According to PBEsol, Na2HgO2 (I4/mmm, #139) (under biaxial strain of -1.5% in the (001) plane) has a polycrystalline shear wave velocity of 2.015 km/s and a Debye temperature Θ_D from the average sound velocity of 271.3 K.
According to PBEsol, rocksalt lanthanum monosulfide has a ρ(300 K) of 14 μΩ-cm. Measurements on it find a resistivity of 25 μΩ cm (295 K).
At the PBE level, Pt (Fm-3m) (at 5 GPa) shows an electronic density of states near the Fermi level (within about 0.2 eV) of 1.736 states/eV per atom and a ⟨v_F⟩ of 4.406 10⁵ m/s.
According to r²SCAN, TiRu2Al (P4/mmm, #123) has an E_f of -0.8 eV per atom.
At the PBEsol level, TaWGe (P3m1) shows a mean atomic volume of 17 Å3/atom.
According to vdW-DF, LaNbS4 (C2/c) has a CBM effective mass of 0.49 m_e.
At the PET-OMAD-S (machine-learned potential) level, zincblende aluminum arsenide shows an empirically predicted hardness H_V of 5.518 GPa, a longitudinal wave speed c_L in a polycrystal of 5.607 km/s, a polycrystalline shear wave velocity of 3.145 km/s and a Debye temperature Θ_D from the average sound velocity of 366.9 K. Experiment gives AlAs (F-43m) a microindentation hardness of 5 GPa (sphalerite, 50 g load), a longitudinal speed of sound of 5.7 km/s (approximate, derived from GaAs/AlAs superlattice line frequencies with elastic model, along growth axis, Raman folded acoustic phonons) and a Debye temperature of 417 K (sphalerite).
At the PBE level, rocksalt zirconium carbide (Fm-3m, #225) shows a second-order elastic constant C44 of 153.6 GPa, a Poisson's ratio (Hill) of 0.205, a longitudinal wave speed c_L in a polycrystal of 8.190 km/s, a polycrystalline shear wave velocity of 4.988 km/s and a Debye temperature Θ_D from the average sound velocity of 696.8 K. Measurements on it find a C44 of 159.3 GPa (cubic, single crystal, 298 K), a Poisson's ratio of 0.2, a longitudinal speed of sound of 8.24 km/s (298 K) and a Debye temperature of 690 K (NaCl type, from elastic constants).
At the LDA level, NbGa3 (I4/mmm, #139) (under biaxial strain of +0.75% in the (001) plane) shows a mean atomic volume of 15 Å3/atom. When unstrained NbGa3 (I4/mmm) is measured, the volume is 15.65 Å³/atom (293 K, diffraction).
According to PBEsol, half-Heusler TiNiGe (F-43m) (at 3 GPa) has a theoretical band gap of 0.7 eV.
At the PET-OMat-S (machine-learned potential) level, WMoIrAg (Pmm2) shows a mean atomic volume of 16 Å3/atom.
At the PBEsol level, alpha-NbPd3 shows a phonon-limited basal-plane resistivity at 300 K of 10.93 μΩ-cm, a 300 K lattice-scattering resistivity along c of 18.36 μΩ-cm, an EPC constant λ of 0.233 and an electron mean free path (EMFP) at 300 K of 12.12 nm.